DFT (r2SCAN) gives a thin film exposing the (001) face of Ir6Mg5Ti (roughly 13 Å in thickness, corresponding to a {110} face of the cubic parent) a theoretical energy band gap of 0.0 eV.
r2SCAN+SOC predicts that the (110) AgLaY4 surface [No. 123] (thickness t = 10.1 Å) has a theoretical energy band gap of 0.0 eV.
DFT (LDA) predicts that the (010) ordered Hf0.5Zr1.5N surface [No. 38] (thickness t = 11.4 Å) has a theoretical energy band gap of 0.0 eV.
hybrid DFT (HSE06) predicts that a thin film exposing the (001) face of AgHfSc (film thickness ca. 12 Å, Miller indices {001} referred to the underlying tetragonal lattice) has a theoretical energy band gap of 0.0 eV.
GAM gives TiSn2 [Fddd] a theoretical energy band gap of 0.0 eV.
hybrid DFT (HSE06) gives WC-type NNb a theoretical energy band gap of 0.0 eV. When NNb (Fm-3m) is measured, the band gap is 0 eV (a metal, no gap).
HISS+SOC gives the (11-20) surface of Cd2Zn2Se3Te [R3m] (6.3 Å film) a theoretical energy band gap of 2.6 eV.
DFT (LDA) gives V4AgS8 [I-4m2] a theoretical energy band gap of 0.0 eV.
hybrid DFT (HSE06) predicts that the (100) LaNiRhSbSn surface [No. 129] (thickness t = 8.8 Å) has a theoretical energy band gap of 0.0 eV.
CAM-B3LYP predicts that Ga4S4SeTe [No. 44] has a theoretical energy band gap of 5.9 eV.
DFT (PBEsol) gives a thin film exposing the (0001) face of Ni2Sn3 (about 12 Å thick, with aluminum in place of the outermost tin) a theoretical energy band gap of 0.0 eV.
hybrid DFT (HSE06) predicts that AlGaTe5 [No. 36] has a theoretical energy band gap of 1.3 eV.